formula  symmetry  system  experiment  method  remark  result
BaAgAuTe₂  Cmme  -  -  HSE06  -  calculated smallest direct gap 1.463 eV
Ni4SnSiO8  F-43m  at 4 GPa  -  PBEsol  -  volume 10 Å³ per atom
ZnCdSn₂O₆  R3  -  -  HSE06  doubtful: it includes the strain energy of another functional's geometry  energy of mixing from ZnSnO3 and CdSnO3 in the R3c structure 13.95 meV/atom
ScZn2  P6/mmm  -2% biaxial strain in the (0001) plane  -  PET-OMat-S (machine-learned potential)  -  energy relative to the unstrained cell 8.151 meV/atom; mean in-plane stress, positive in tension -3.844 GPa
Al4NAs2P  P3m1  -  -  LDA  -  calculated band gap 0.0 eV
InBiTe₂  R3m  -  -  RS-DDH  -  calculated band gap 0.5 eV
TiPt₂O₆  P3̄1m  -  -  B3LYP  -  calculated smallest direct gap 2.636 eV
Ba₂HfZrO₆  Fm3̄m  -3% equibiaxial strain in (001)  -  BEEF-vdW  -  energy relative to the unstrained cell 31.87 meV/atom; mean in-plane stress, positive in tension -11.83 GPa
wurtzite zinc selenide  P6₃mc  -  volume 22.39 Å³/atom (diffraction)  r2SCAN  -  volume 23 Å³ per atom
Cu₂Pt₃  P3̄m1  -  -  PBEsol  -  lowest optical phonon at the zone centre (negative if imaginary) 75.09 cm⁻¹
strontium orthogermanate (Sr₂GeO₄)  I4/mmm  +0.5% equibiaxial strain in (001)  -  vdW-DF3-opt2  -  calculated band gap 2.7 eV
Ca₂SbBr  R3̄m  constrained to the Sr₂SbBr lattice  -  PBE0  -  calculated smallest direct gap 2.382 eV
NaInSe2  I-42d  -  -  DD-r2SCANH  -  calculated band gap 3.1 eV
ZnTlAlSe₂STe  P1  -  -  r2SCAN  doubtful  mean electron mass 0.19 electron masses
γ-GaSe  R3m  +4.5% shear strain between [11-20] and [1-100]  -  rVV10  -  energy relative to the unstrained cell 5.159 meV/atom; shear stress 1.432 GPa
CaIn₂PbBr₆  R3  -3% uniaxial deformation along [0001]  -  PBEsol  -  volume 35 Å³ per atom